Crystal  Symmetry  Case  Method  Remark  Result  expt.
MoAg  #11  -  PBEsol  -  cell volume per atom 16 A^3/atom  -
ordered Sb2Se1.5Te1.5  -  free-standing 2D crystal  LDA  -  IP 5.3 eV  -
Ge2SSe  Pmc21  sheet, 1 layer  HSE06@PBE  -  calculated VBM–CBM gap 1.8 eV  bulk Ge2SSe (alloy, Pnma): band gap 1.38 eV (polarised absorption and photoreflectance)
Hf2Ge  -  film with its surfaces parallel to the (101) planes, about 8 Å thick, with Zn for the outermost Hf  PBE  -  electronic DOS in a window of about ±0.2 eV centered on the Fermi energy 0.487 states/eV per atom  -
Fe2Ni  -  film with its surfaces parallel to the (10-10) planes, about 10 Å thick ({211} on the underlying cubic axes), with Ru for the outermost Fe  PBE  -  net magnetic moment μ 1.2 μB per atom  -
(001)-oriented MoFe2B4 surface  #71  18.9 Å film  PBE  -  net magnetic moment μ 0.3 μB per atom  -
TaW  -  film with its surfaces parallel to the (100) planes, about 8 Å thick, with Mo for the outermost Ta  r2SCAN  -  electronic DOS in a window of about ±0.2 eV centered on the Fermi energy 1.191 states/eV per atom  -
Sn2S3Se  Ima2  Sb substituting for Se, 1 in 4  PBEsol  doubtful  substitution energy E_sub 1.5 eV  -
Zr2CSn MAX phase  -  Sc(Zr) defect, 25% Sc  r2SCAN  -  electronic DOS in a window of about ±0.4 eV centered on the Fermi energy 0.350 states/eV per atom  -
ZrNbSi2  #26  Sc(Zr) defect, 12.5% Sc  PBE  -  electronic DOS in a window of about ±0.4 eV centered on the Fermi energy 0.472 states/eV per atom  -
(100)-oriented tetragonal double perovskite Sr2GaSbO6 surface  -  8.3 Å film  r2SCAN  -  EA 4.5 eV  -
Zn5C2Te  P31m  neutral C vacancy, under -2% of biaxial strain in the (0001) plane (on the ordered crystal's own axes), 24-atom cell  PBE  -  mean outward relaxation of the nearest neighbours around the defect -0.170 angstrom; maximum host-atom displacement 0.310 angstrom  -